First-principles data

Within HSE06, Rb2SnF2Cl4 (space group C2/m) (on the lattice of Rb2GeF2Cl4) is found to have a computed min. direct gap of 4.894 eV.

monoclinic Fr₂I₅Na₃ (space group C2/m) was studied in HISS, where its computed energy band gap equals 4.71 eV.

chalcopyrite GeSb₂Zn (space group I-42d) was studied in HSE06, where its average volume per atom equals 28.6 A^3/atom.

Within MACE-MPA-0 (machine-learned potential), Cd4SSeTe2 (space group P3m1) is found to have a G_Hill of 13.00 GPa, an aggregate Young's modulus Y (VRH) of 35.02 GPa, an elastic stiffness constant C11 of 56.33 GPa, an elastic stiffness constant C12 of 31.50 GPa, an elastic stiffness constant C13 of 24.94 GPa and an elastic stiffness constant C33 of 67.02 GPa.

orthorhombic MoN₂Ta (space group Pmma) was studied in mBEEF, where its computed energy band gap equals 0.00 eV.

trigonal Al₂N₃Sc (space group P3m1) (P = 12 GPa) was studied in r2SCAN (remark: without LO-TO splitting), where its highest optical phonon frequency at Γ equals 846 1/cm.

trigonal AlGa₂PSb₂ (space group P3m1) (+1% (10-10) biaxial strain) was studied in HISS (remark: doubtful), where its computed energy band gap equals 0.33 eV.

Within r2SCAN, tetragonal AsBaBe₂P (space group I4mm) is found to have a lowest zone-center optical phonon frequency (negative if imaginary) of 86.13 1/cm.

tetragonal Ba₂Lu₂O₅ (space group P4/mmm) (P = 12 GPa) was studied in r²SCAN+SOC, where its average volume per atom equals 15.5 A^3/atom.

orthorhombic BiLiRb₂ (space group Cmcm) (-2% (001) biaxial strain) was studied in r2SCAN, where its E_strained − E_unstrained equals 2.621 meV/atom and its ⟨σ_∥⟩ (tension positive) equals -0.519 GPa.

Within MACE-MPA-0 (machine-learned potential), tetragonal In₃Ru (space group P4₂/mnm) (uniaxial [110] strain of +0.8%) (remark: without LO-TO splitting) is found to have a highest optical phonon frequency at Γ of 224 1/cm.

orthorhombic AsGeNi₂Y (space group Fmm2) was studied in PET-OMat-S (machine-learned potential), where its average volume per atom equals 16.1 A^3/atom.

Within HSE06, trigonal BaFeO₆Ru (space group P312) (remark: doubtful) is found to have a largest local magnetic moment (spin contribution) of 2.769 μB.

Within PET-OMat-S (machine-learned potential), monoclinic Co₂Fe₃ (space group C2/m) (-1.2% (001) biaxial strain) (remark: without LO-TO splitting) is found to have a highest optical phonon frequency at Γ of 298 1/cm.

Within PBEsol, monoclinic Al₃GaS₄Se₂ (space group Cm) is found to have a lowest zone-center optical phonon frequency (negative if imaginary) of 54.55 1/cm, a mean electronic dielectric constant ε_∞ of 5.107 and an orientationally averaged refractive index in the long-wavelength limit of 2.260.

cinnabar CdTe (space group P3121) (+1.2% biaxial strain in the (10-10) plane) was studied in PBEsol (remark: doubtful: the gap is so narrow that the bands may be crossed or inverted), where its computed min. direct gap equals 0.199 eV. Experimentally, unstrained CdTe (F-43m) has a band gap of 1.51 eV (single crystal, 300 K, optical absorption).

cubic GeO (space group P2₁3) was studied in PBEsol, where its computed energy band gap equals 2.50 eV.

rhombohedral Cd₅PbSSe₅ (space group R3) was studied in PBEsol, where its elastic Debye temperature θ_D equals 140.3 K.

Within r2SCAN, monoclinic Cd₃Si₂Sn₂Sr₂Zn (space group C2) (using the Sr₂ZnCd₃Ge₂Si₂ cell parameters) (remark: without LO-TO splitting) is found to have a highest optical phonon frequency at Γ of 368 1/cm.

Within HSE06+BSE, Ca2MgSe3 (space group P-3m1) is found to have a refractive index at λ = 589 nm from the Bethe–Salpeter equation of 2.597.

Within r²SCAN+D3(BJ)-ATM, monoclinic Cl₄Cs₂O₂Os (space group C2/m) is found to have a lowest zone-center optical phonon frequency (negative if imaginary) of 34.65 1/cm, a mean electronic dielectric constant ε_∞ of 3.061 and an orientationally averaged refractive index in the long-wavelength limit of 1.750.

CsPdBr3 (space group C2/m) (+3% biaxial strain in the (100) plane) was studied in PBEsol, where its average volume per atom equals 36.9 A^3/atom.

Lu2Sn2O7 (space group C2/m) was studied in r²SCAN+D3(BJ)-ATM, where its static ε_r equals 13.8.

Within PET-OMAD-S (machine-learned potential), fluorite CaF₂ (+1.12% [001]/[110] shear strain) is found to have an E_strained − E_unstrained of 0.177 meV/atom and a shear component of the stress tensor of 0.384 GPa.

tetragonal Cl₄CuNa₃ (space group I-42m) was studied in HSE06, where its computed min. direct gap equals 3.685 eV.

Within MS-B86bl, tetragonal Cu₄Mg₂PtRu (space group I4/mmm) is found to have a total magnetic moment per atom of 0.12 Bohr magnetons per atom.

orthorhombic BaCu₂HfS₄ (space group I222) was studied in r2SCAN (remark: doubtful), where its CBM effective mass equals 0.82 m_0.

tetragonal BeCd₄S₅ (space group I-4) (P = 0.5 GPa) was studied in PBEsol, where its average volume per atom equals 21.9 A^3/atom.

tetragonal Hf₄W (space group I4/m) was studied in r2SCAN (remark: without LO-TO splitting), where its highest optical phonon frequency at Γ equals 160 1/cm.

Within PBEsol, TiNb3Ru (space group R3m) is found to have an E_f of -0.19 eV/atom.

rhombohedral O₆Pb₃Sn (space group R-3) (uniaxial [11-20] strain of +1%) was studied in r2SCAN, where its average volume per atom equals 14.5 A^3/atom.

Within PBEsol+DMFT, monoclinic O₄Sr₃V (space group P2/c) is found to have a largest lasting magnetic moment of any d shell in the paramagnetic regime of 2.953 μB and a highest instantaneous on-site magnetic moment of the d electrons of 3.015 μB.